| Crystal | Space group | System | Method | Remark | Result | experiment |
|---|---|---|---|---|---|---|
| Sc2TiSnO7 | Cm, no. 8 | - | r2SCAN | doubtful | reciprocal of the direction-averaged inverse hole effective mass 2.290 m_e | - |
| TiVC | P4/nmm | - | r2SCAN | - | density 5.281 g/cm³; mean NN distance 2.017 angstrom; unit cell dimension a 3.077 angstrom; c 7.362 angstrom; avg. NN distance at the C site (6 neighbors) 2.132 angstrom | - |
| calcium astatide | P-3m1, no. 164 | - | LDA | - | theoretical band-gap energy 2.78 eV | - |
| Na3Cu2AuC6 | C2/m, no. 12 | - | PBEsol | doubtful | average high-frequency dielectric constant 5.057; directionally averaged long-wavelength refractive index 2.249 | - |
| SrCu2 | P6/mmm, no. 191 | - | BEEF-vdW | - | theoretical band-gap energy 0.00 eV | - |
| Zr2AuAl2 | P4/mbm, no. 127 | - | N12 | - | formation energy per atom -0.57 eV per atom | - |
| MgAl2GeO6 | R3 | - | EV93 | - | theoretical minimum direct energy gap 5.027 eV | - |
| Nb4C3 | C2/m, no. 12 | - | HSE06 | - | formation energy per atom -0.67 eV per atom | - |
| Cd2Be3S3Se2 | Imm2 | - | PET-OMAD-S (machine-learned potential) | - | volume per atom 19.0 Å3/atom | - |
| copper monosulfide | P63mc, no. 186 | - | LDA | - | volume per atom 16.5 Å3/atom | CuS (P63/mmc): volume 17.04 Å³/atom (diffraction) |
| ZrAuCl6 | P-1 | - | r²SCAN+D3(BJ) | - | volume per atom 25.1 Å3/atom | - |
| gurimite (barium orthovanadate) | - | - | revTPSS | - | volume per atom 15.9 Å3/atom | volume 15.88 Å³/atom (diffraction) |
| La2AgSn | Fm-3m | - | rev-vdW-DF2 | - | formation energy per atom -0.55 eV per atom | - |
| NbNiSi | Imma, no. 74 | - | SevenNet-l3i5 (machine-learned potential) | - | volume per atom 13.4 Å3/atom | - |
| SnSiGe2 | Pmm2, no. 25 | -2.4% uniaxial strain along [100] | PET-OMat-S (machine-learned potential) | - | volume per atom 25.5 Å3/atom | - |
| BeCdSe2 | Pmn21, no. 31 | - | B3LYP | - | theoretical band-gap energy 2.77 eV | - |